Calculated properties

| compound | symmetry | system | theory | result | observed |
|---|---|---|---|---|---|
| monoclinic PdNi3Sn4 | Pm | ε_biax = +3% in the (100) plane | DFT (LDA) | average volume per atom 16.9 A^3/atom | - |
| VW3CN3 | P3m1 | +0.75% shear strain between [11-20] and [1-100] | PET-MAD-S 1.6 (machine-learned potential) | strain energy 0.187 meV/atom; σ_shear 1.076 GPa | - |
| Ruddlesden-Popper Sr3Fe2O6 | I4/mmm | ε_biax = +1.2% in the (110) plane | DFT-PBE | strain perpendicular to the (110) plane -0.582 % | - |
| tetragonal TiSnS4 | I-4 | uniaxial strain ∥ [001]: -3% | GW (G0W0 from PBE) | theoretical smallest valence-to-conduction band gap at the same k-point 2.575 eV | - |
| trigonal ordered Ge0.625Si0.375 | P3m1 | - | DFT-PBE | ΔHf 0.03 eV/atom | - |
| trigonal PbSi3C2Ge2 | P3m1 | - | DFT (LDA) | average volume per atom 17.4 A^3/atom | - |
| tetragonal CdSc2Te4 | I-4 | -4.5% uniaxial deformation along [001], cell otherwise fixed | DFT-PBE | conduction-band effective mass 0.56 m_e | - |
| orthorhombic tin monoxide | Pmn21 | - | rVV10 | average volume per atom 19.7 A^3/atom | SnO (P4/nmm): volume = 18.13 Å³/atom (296 K, diffraction) |